First-principles data

hybrid DFT (HSE06) gives LiBa₂CuAs₂ [P6̄m2] a V/N of 26 Å³/atom.
BEEF-vdW gives Zr₄NiPdGe₂Si₂ [Cm] a calculated energy band gap of 0.0 eV.
r2SCAN+rVV10 gives Al₇Sb₅As₂ [R3m] (remark: doubtful: it includes the strain energy of another functional's geometry) a formation energy from the elements of -0.3 eV per atom.
RPA@PBEsol gives VAl₂Fe [I4̄m2] (remark: doubtful: it includes the strain energy of another functional's geometry) a relative energy E_rel (reference: I4/mmm ordering) of -16.08 meV atom⁻¹.
DFT (r2SCAN) gives CaZrN₂ [R3̄m] a formation energy from the elements of -1.8 eV per atom.
DFT (r2SCAN) gives BaCdS₂O₈ [R3̄] (remark: doubtful) a direction-averaged hole mass mh (harmonic mean) of 3.616 m_e.
hybrid DFT (HSE06) predicts that TlYbBr₃ [Pm3̄m] has a Hill-averaged Poisson ratio of 0.294.
rSCAN gives SnTiPtSe₆ [P3̄1c] (remark: doubtful: it includes the strain energy of another functional's geometry) a relative energy E_rel (reference: P312 ordering) of -1.895 meV atom⁻¹.
hybrid DFT (HSE06) gives Zn₂Si₂PSb₂As [C2] (+3% (001) biaxial strain) an a-axis lattice constant of 13.05 Å, a b-axis length of 6.008 Å, a lattice parameter c of 5.650 Å, a theoretical density of 4.513 g/cc, a mean nearest-neighbour (NN) spacing of 2.433 Å and a shortest Si nearest-neighbour distance of 2.323 Å.
DFT (LDA) predicts that Co₂Pt₂Ni₃ [C2/m] (ε = +2.4% along [010], all other strain components zero) has a calculated energy band gap of 0.0 eV.
SCAN0 predicts that C₂H₆Cd [P2₁/c] (external pressure of 2 GPa) has a calculated energy band gap of 5.8 eV.
DFT-PBEsol gives CaLaCo₄Ge₄ [P4/mmm] a DOS near EF (about ±0.2 eV) of 0.719 states/eV per atom, a Hill-averaged shear modulus GH of 66.01 GPa, a Hill-averaged Young's modulus of 166.4 GPa, a single-crystal elastic constant C11 of 201.2 GPa, a single-crystal elastic constant C12 of 71.21 GPa and a single-crystal elastic constant C13 of 86.34 GPa.
DFT (r2SCAN) gives W₂Pt₃ [I4/mmm] (cell parameters taken from V₂Pt₃) a mean nearest-neighbour (NN) spacing of 2.676 Å and a ⟨dNN⟩ (W site, 12-fold coordination) of 2.711 Å.
mBEEF predicts that InAl₃Sb₂As₂ [R3m] (-2.25% (0001) biaxial strain) has a V/N of 26 Å³/atom.
DFT (r2SCAN) gives Ti₅Ta [Amm2] a theoretical density of 6.643 g/cc, a mean nearest-neighbour (NN) spacing of 2.863 Å, an a-axis lattice constant of 4.688 Å, a b-axis length of 3.004 Å, a lattice parameter c of 14.92 Å and a ⟨dNN⟩ (Ta site, 14-fold coordination) of 3.061 Å.
DFT (r2SCAN) gives AlGaTe₂ [P4/nmm] (-1.5% (001) biaxial strain) an a-axis lattice constant of 4.078 Å, a lattice parameter c of 11.80 Å, a theoretical density of 5.956 g/cc, a mean nearest-neighbour (NN) spacing of 2.875 Å, a shortest Al nearest-neighbour distance of 2.865 Å and a first-shell Al bond distance (max.) of 2.938 Å.
DFT (r2SCAN) gives La₂BiTe [Pmmm] a theoretical density of 7.167 g/cc and a mean nearest-neighbour (NN) spacing of 3.288 Å.
vdW-DF2 gives TiMnFe₄ [F4̄3m] (remark: doubtful) a DOS near EF (about ±0.2 eV) of 0.874 states/eV per atom, a spin polarization around the Fermi energy of 17.71 % and a maximum local spin moment of 3.313 μB.
DFT-PBEsol gives TlC4O2F2 [P-1] (-1.5% uniaxial strain along [010]) an electron effective mass of 1.33 m_e.
M06-SX gives Mg₃Cd₂HgTe₆ [Cm] (ε = +3% along [100], all other strain components zero) a calculated energy band gap of 1.8 eV.
DFT-PBEsol predicts that Mn5V3 [Cmmm] (on the lattice of Mo5V3) (remark: doubtful) has a net magnetization of 0.9 μB per atom.
MEAM (force field) predicts that MnNi10 [C2/m] (+1.2% uniaxial strain along [010]) has a strain energy Es of 0.713 meV atom⁻¹ and a uniaxial stress (tension positive) of 1.742 GPa.
DFT (r2SCAN) gives UPS [I4/mmm] a net magnetization of 0.7 μB per atom. In the lab, UPS (P4/nmm) shows a saturation moment per atom of 0.3433 μB (single crystal, 20 K, vibrating-sample magnetometry).
DFT (r2SCAN) predicts that InAlO3 [R3c] (-1.5% biaxial strain in the (0001) plane) has an a-axis lattice constant of 5.064 Å, a lattice parameter c of 13.48 Å, a theoretical density of 6.318 g/cc, a mean nearest-neighbour (NN) spacing of 1.914 Å, a shortest In nearest-neighbour distance of 2.086 Å and a first-shell In bond distance (max.) of 2.262 Å.
HSEsol predicts that WO3 [Pbcn] (-1% biaxial strain in the (001) plane) has a calculated energy band gap of 2.7 eV. In the lab, WO3 (P21/c) shows a band gap of 2.7 eV (n-type).
PET-OMAD-S+D3(BJ) (machine-learned potential) gives C₆H₄F₄Br₂P₂ [P1̄] (external pressure of 3 GPa) a V/N of 12 Å³/atom.
DFT (r2SCAN) predicts that YI₃O₉ [P2₁/c] has a V/N of 15 Å³/atom.
hybrid DFT (HSE06) gives HgSb2SeSCl2 [Cm] (+1% biaxial strain in the (100) plane) an a-axis lattice constant of 15.01 Å, a b-axis length of 3.961 Å, a lattice parameter c of 7.774 Å, a theoretical density of 4.729 g/cc, a mean nearest-neighbour (NN) spacing of 2.747 Å and a shortest Hg nearest-neighbour distance of 3.567 Å.
DFT (r2SCAN) predicts that NaSn₂As₂ [R3̄m] (uniaxially strained by +1.5% along [11̄00]) (remark: doubtful: this method may have relaxed the cell to another structure than the given one) has a DOS near EF (about ±0.2 eV) of 0.202 states/eV per atom, a strain energy Es of -0.439 meV atom⁻¹ and a uniaxial stress (tension positive) of 0.070 GPa.
hybrid DFT (HSE06) gives KAuC₂N₂ [R3̄m] (remark: doubtful: two programs disagree under PBEsol) a V/N of 25 Å³/atom. Experimentally, KAuC2N2 (R-3) has a volume of 22.41 Å³/atom (diffraction).
DFT (r2SCAN) gives Sn2Ge2SSe3 [I4/mmm] a V/N of 24 Å³/atom.
MVS predicts that triclinic tetrathiafulvalene (C₆H₄S₄) (external pressure of 3 GPa) has a direction-averaged hole mass mh (harmonic mean) of 1.815 m_e.